Computed values

| Compound | Symmetry | experimental value | Theory | Remark | Result |
|---|---|---|---|---|---|
| tetragonal barium tungstate | - | static permittivity = 8.4 (powder, microwave permittivity measurement) | DFT-HSE06 | - | static dielectric constant κ 9 |
| rock salt lead sulfide | - | band gap = 0.41 eV (direct) | HSE06 with spin-orbit coupling | - | computed band-gap energy 0.3 eV |
| ZrGe₂O₆ | P3̄1m, trigonal | - | G0W0 with the Bethe-Salpeter equation (from r2SCAN) | estimated for the indirect exciton, with the direct one at 5.36 eV | computed optical energy gap from BSE on top of G0W0 5.15 eV |
| (010)-oriented CsZnScSe₃ surface | Cmcm, orthorhombic | - | r2SCAN+rVV10 | about 2.0 eV more on a face of like energy | CBM depth below vacuum (semi-local functional) 0.74 eV; semilocal ionization energy 2.72 eV |
| NbW₇ | P4/mmm, tetragonal | - | DFT-r2SCAN | - | bulk modulus B_0 301 GPa |
| FeZrCl6 | P-31c | - | DFT-HSE06 | - | computed band-gap energy 3.2 eV |
| AgZnInSe₃ | Cm, monoclinic | - | r2SCANh | - | magnetic moment per atom 0.0 Bohr magnetons per atom |
| (202̄5)-oriented Sr₂Mg₂Ga₁₅ surface | R3̄m, rhombohedral | - | DFT-r2SCAN | perhaps lowered by a distortion | specific surface energy 0.6 J/m² |